compound; space group; case; method; remark; ionization potential (IP) [eV]; measured
Ge2Al2Se5; P-3m1; free-standing 2D crystal, 1-layer; DFT (LDA); -; 5.6; -
Ga5As2Sb3; Imm2; (100) slab, film 6.3 angstroms in thickness; DFT (r2SCAN); -; 5.0; -
ScAlO3; R3c; (11-20) surface, 7.6 Å film; DFT-PBEsol; -; 6.6; -
cadmium silicon diarsenide; -; (11-20)-cut slab, ≈8-Å-thick layer with the outermost As substituted by Bi, indices in the ordered crystal's lattice basis; PBE+D3(BJ); -; 4.4; -
baddeleyite-type hafnium(IV) oxide; -; (001) slab, film 5.2 angstroms in thickness; HSEsol; doubtful: the cells may differ in a second way, such as a distortion that only some of them made, so their differences needn't come from the stated change; 8.3; -
half-Heusler NbRuSb; F-43m; (110) slab, film 10.9 angstroms in thickness; DFT (r2SCAN); -; 4.2; -
ScGaN2; P3m1; (11-20) slab, film 10.1 angstroms in thickness; DFT-PBEsol; -; 4.4; -
Li2TaNbO6; R-3; (11-20) slab, film 7.7 angstroms in thickness; PBE0@PBE; -; 8.5; -
rhombohedral germanium(II) telluride; -; (11-20) slab, film 4.2 angstroms in thickness; DFT-PBEsol; -; 4.5; -
scheelite-type silver(I) perrhenate; -; (001) slab, film 11.3 angstroms in thickness; HSE06@PBE; -; 8.4; -
hafnium titanate; P2/c; (001) slab, film 10.1 angstroms in thickness; DFT-PBE; -; 6.0; -
orthorhombic palladium disulfide; -; (010) slab, film 5.6 angstroms in thickness; DFT-PBEsol; -; 5.6; -
red copper oxide; Pn-3m; (111) slab, film 7.3 angstroms in thickness; DFT (LDA); -; 5.3; ionisation energy = 5.78 eV ((111) face, 90 K, 6 eV laser photoemission)
LaScTe3; P3m1; free-standing 2D crystal, 2-layer; PBE+D3(BJ); doubtful; 4.2; -
Pb2STe; C2/m; (010) slab, film 11.0 angstroms in thickness; HSE06@PBE; doubtful: the step to a band edge, which was taken from another method's bands, may not hold here; 4.7; -
mercury(II) sulfate; Pmn2_1; free-standing 2D crystal, 1-layer; DFT (LDA); -; 7.7; -
plumbous oxide; Pmn2_1; free-standing 2D crystal, 2-layer; HSE06@PBE; -; 5.4; -
ZrTi3O8; Cmmm; (100) slab, film 9.7 angstroms in thickness; revPBE; -; 7.1; -
ferroelectric lithium metatantalate; -; (11-20) slab, film 10.2 angstroms in thickness; revPBE; -; 6.8; -
In3NPAs; Cm; (010) slab, film 8.1 angstroms in thickness; DFT (r2SCAN); -; 5.3; -
rock salt scandium(III) nitride; Fm-3m; (001) slab, film 6.7 angstroms in thickness; DFT-PBEsol; -; 3.5; -
Hg2AsI; R3m; (11-20) slab, film 9.0 angstroms in thickness; DFT (LDA); -; 5.4; -
NbOI2; C2; sheet, 2 layers; optB86b-vdW; -; 5.4; -
indium(II) telluride; P-6m2; free-standing 2D crystal, 2-layer; SCAN; -; 5.3; -